Simulation summary

tetragonal Si1 Zr2(100) surface in I4/mcm, #140, film 13.1 angstroms in thickness / DFT (PBEsol) / surface energy: 2.65 J/m²
hexagonal Ge1 Si2 Sn1 in P6̄m2, #187, lead at the tin position (Pb_Sn), 1 out of 8 / DFT (LDA) (remark: doubtful: it includes the strain energy of another functional's geometry) / substitution energy: 0.51 eV
monoclinic Al4 Co3(001) surface in C2/m, #12, film 9.0 angstroms in thickness / DFT (PBEsol) / surface energy: 1.87 J/m²
cubic Mg1 O1 in Pm3̄n, #223, neutral hydrogen interstitial (Hᵢ), 24 atoms/cell / DFT (PBE) / largest shift of a host atom: 0.319 Å
Cu2Sb-type MnAlGe(100) surface in P4/nmm, #129, film 5.8 angstroms in thickness / DFT (LDA) (remark: doubtful: it includes the strain energy of another functional's geometry) / surface energy: 1.79 J/m²
trigonal Cd2 Se1 Te1(112̄0) surface in P3m1, #156, film 8.9 angstroms in thickness / DFT (LDA) / ionization potential: 5.70 eV
TiO in P-62m, Pb substituting for Ti (6-fold site), 16.7% Pb / DFT (PBEsol) / lattice constant a: 5.024 Å / lattice constant c: 3.218 Å / mean distance from the doped site to its 6 nearest neighbours: 2.493 Å / change in volume per atom: 16.50 %
SnSi3 in Fmm2, (010) surface, 19.3 Å film, hydrogen-capped / optB88-vdW / surface energy relative to the bulk and H2 molecules: 0.314 J/m²
orthorhombic Cu3 Ni1 in Pmmm, #47 / DFT (PBEsol) / lattice constant a: 2.509 Å / lattice constant b: 3.526 Å / lattice constant c: 5.028 Å / density: 9.305 g/cm³ / mean distance to the nearest neighbour: 2.489 Å / shortest distance between two atoms: 2.476 Å
monoclinic In1 N4 Sb1 Sr2(100) surface in C2/m, #12, film 17.4 angstroms in thickness / MACE-MPA-0 (machine-learned potential) / surface energy: 1.23 J/m²
rhombohedral Mo3 W1(0001) surface in R3̄m, #166, film 5.4 angstroms in thickness / DFT (PBEsol) / mean distance to the nearest neighbour: 2.521 Å / distance between the film's outermost nuclei: 3.942 Å / shortest distance between two atoms: 2.491 Å
monoclinic Ag2 Cu1 Ir9 in Pm, #6 / DFT (PBE) / density of states within about 0.4 eV of the Fermi level: 1.003 states/eV per atom
rhombohedral Bi1 Sb1 in R3m, #160 / PET-MAD-S 1.6 (machine-learned potential) / volume: 34.3 Å³ per atom
monoclinic Co1 Pd3 Si4 Ti1 V3 in Pm, #6 / DFT (PBEsol) / density of states within about 0.4 eV of the Fermi level: 0.738 states/eV per atom / spin polarisation near the Fermi level: 11.35 % / largest spin moment on one atom: 0.425 μB / energy of mixing from TiV3Co4Si4 and TiV3Pd4Si4 in the Pm structure: 15.89 meV/atom
Ge3Si in Imm2, (010) surface, 6.5 Å film, hydrogen-capped / DFT (r2SCAN) / distance between the film's outermost nuclei other than H: 4.008 Å / shortest distance between two atoms other than H: 2.365 Å
C54 TiSi₂(001) surface, film 8.6 angstroms in thickness / DFT (PBE) / surface energy: 1.92 J/m²
NbSSe in P-3m1 / rev-vdW-DF2 / lattice constant a: 3.388 Å / lattice constant c: 12.24 Å
BaSrHfSnO6 in I-4 / DFT (PBEsol) / volume: 13.8 Å³ per atom
TiO₂-II(100) surface in Pbcn, #60, film 4.5 angstroms in thickness / DFT (PBE) / electron affinity: 4.85 eV [expt.: TiO2 (phase not stated): electron affinity 4 eV]
chalcopyrite AgGaS₂(110) surface in I4̄2d, #122, film 12.0 angstroms in thickness / PBE0@PBE / computed band gap: 3.50 eV [expt.: bulk AgGaS2 (I-42d): band gap 2.67 eV (powder, UV-visible diffuse reflectance)]
β-Si₃N₄(0001) surface in P6₃/m, #176, film 4.4 angstroms in thickness / DFT (LDA) / electron affinity: 4.86 eV [expt.: Si3N4 (amorphous): electron affinity 2 eV]
cubic Fe1 W3 in Fm3̄m, #225 / DFT (PBEsol) / elastic Debye temperature: 357.3 K
stannite Cu₂ZnGeSe₄ in I4̄2m, #121, manganese at the copper position (Mn_Cu), 1 out of 8 / DFT (PBE) (remark: doubtful: the moment doesn't fit the electron count, so bands are partly filled on this k-mesh) / net spin moment of the cell: 4.447 μB / largest spin moment on one atom: 3.979 μB
tetragonal Mg1 O4 Zn3 in I4̄2m, #121, biaxially strained by +2.4% in the (001) plane / DFT (LDA) / computed widest gap near the Fermi level: 1.323 eV / computed gap between filled and empty levels: 1.323 eV [expt.: Mg0.25Zn0.75O (alloy, wurtzite, P63mc): band gap 3.8 eV (film, 300 K, optical absorption)]
As1 Ga1(110) surface, film 10.0 angstroms in thickness / HSE06@PBE / electron affinity: 3.92 eV [expt.: electron affinity 4.07 eV (single crystal, (110) face, photoelectric threshold minus gap)]
tetragonal Al2 Ru1 in I4/mmm, #139, iron at the ruthenium position (Fe_Ru), 1-in-9 doping, with -0.5% equibiaxial strain parallel to (001) / TPSS (remark: doubtful) / net spin moment of the cell: 0.296 μB / largest spin moment on one atom: 0.405 μB
monoclinic In1 N2 Sc1 in P2/m, #10, neutral antisite scandium on the indium sublattice (Sc_In) (site 1 of 2), 24 atoms/cell / DFT (r2SCAN) / mean outward shift of the defect site's first shell of neighbours: -0.041 Å / largest shift of a host atom: 0.077 Å
sphalerite (ZnS), (110) facet, film 13.3 angstroms in thickness / HSE06@PBE / computed smallest direct gap: 3.564 eV [expt.: bulk ZnS (β, F-43m): band gap 3.6 eV (0 K)]
hcp Hf(101̄0) surface in P6₃/mmc, #194, film 21.9 angstroms in thickness / DFT (r2SCAN) / work function: 3.90 eV [expt.: Hf (P63/mmc): work function 3.9 eV (commercially pure, 0.2-3% Zr)]
orthorhombic Al2 In1 N3 in Cmc2₁, #36, neutral antisite indium on the aluminum sublattice (In_Al) (site 1 of 2), 24-atom host supercell, chemical potentials taken from the elemental phases / PBE+D4 (remark: doubtful: it includes the strain energy of another functional's geometry) / formation energy: 3.55 eV
rhombohedral C1 N1 Zr3 in R3̄, #148, neutral carbon self-interstitial (Cᵢ), 30 atoms/cell / r2SCAN+D3(BJ)-ATM / density of states within about 0.4 eV of the Fermi level: 0.484 states/eV per atom
Ca2CdGe in Fmmm, Hf substituting for Ca (14-fold site), 25% Hf / DFT (PBE) / lattice constant a: 8.071 Å / lattice constant b: 9.736 Å / lattice constant c: 9.937 Å / mean distance from the doped site to its 14 nearest neighbours: 3.441 Å / change in volume per atom: -5.479 %